Computed values

We ran r2SCAN+rVV10 on rutile TiO2 with 1 Ca for Ti and 2 interstitial H in 16 formula units (lowest arrangement found, stress-free, space group P1, the ideal rutile cell's axes a ≤ b) (remark: not checked against measurements; the rutile cell can't hold a distortion that may lower it) and found that its lattice parameter along the a axis is 4.567 Å, its b-axis length is 4.695 Å, its unit-cell edge length c is 2.993 Å, its unit-cell volume per formula unit (V/Z) is 32.08 Å^3 and its maximum deviation from 90° of the angles between lattice vectors is 1.4 °.

We ran LDA on layered hexagonal Al0.67Sc0.33N with Si donors on 6.25% of the cation sublattice and compensating metal-site vacancies on 2.08% of it, flat layers imposed (cell and ions relaxed to zero stress, single Al28Sc16Si3N48 SQS cell) (remark: not checked against measurements) and found that its cell parameter a is 3.392 Å and its cell parameter c is 4.243 Å.

We ran LDA on Nd-doped, O-deficient anatase TiO2 (2 Nd_Ti + 1 V_O in 16 f.u.) (most stable of the configurations tested, unstressed, P1 space group, axes in the ideal anatase setting with a ≤ b) (remark: not checked against measurements) and found that its lattice parameter along the a axis is 3.747 Å, its b-axis length is 3.770 Å, its unit-cell edge length c is 10.119 Å, its unit-cell volume per formula unit (V/Z) is 35.74 Å^3 and its maximum deviation from 90° of the angles between lattice vectors is 0.1 °.

We ran PBEsol on wurtzite AlN doped with 4.17% Sb on the cation sites (cell and ions relaxed to zero stress, single Al46Sb2N48 SQS cell) (remark: not checked against measurements) and found that its cell parameter a is 3.128 Å and its cell parameter c is 5.054 Å.

When polar orthorhombic (Pca21) ZrO2 with Ca on 3.12% of the cation sites and compensating vacancies on 1.56% of the O sites ((111) film at 0% biaxial strain, one quasi-random Zr31CaO63 cell) is calculated with r2SCAN+rVV10 (remark: not checked against measurements), the cell parameter a is 5.273 Å, the b-axis lattice constant is 5.067 Å and the cell parameter c is 5.102 Å.

When Sn-doped rutile TiO2 (1 Sn replacing Ti in 8 formula units) ((110) film coherently strained to RuO2, space group Cm, axes of the ideal rutile cell with a ≤ b) is calculated with PBEsol (remark: not checked against measurements), the lattice parameter along the a axis is 4.528 Å, the b-axis length is 4.528 Å, the unit-cell edge length c is 3.094 Å, the unit-cell volume per formula unit (V/Z) is 31.70 Å^3 and the maximum deviation from 90° of the angles between lattice vectors is 1.3 °.

We ran r2SCAN on Ge2Li7 [Cmmm] (c < a < b setting) and found that its unit-cell edge length a is 9.160 Å, its cell length b is 13.175 Å and its cell parameter along the c axis is 4.479 Å. Experiment gives it a = 9.24, b = 13.21, c = 4.63 Å (on the paper's own axes).

When Y-substituted AlN in the layered hexagonal phase, kept flat, with Y at 33.3% cation-site occupancy (cell and ions relaxed to zero stress, single Al32Y16N48 SQS cell) is calculated with r2SCAN+rVV10 (remark: not checked against measurements), the cell parameter a is 3.520 Å and the cell parameter c is 4.554 Å.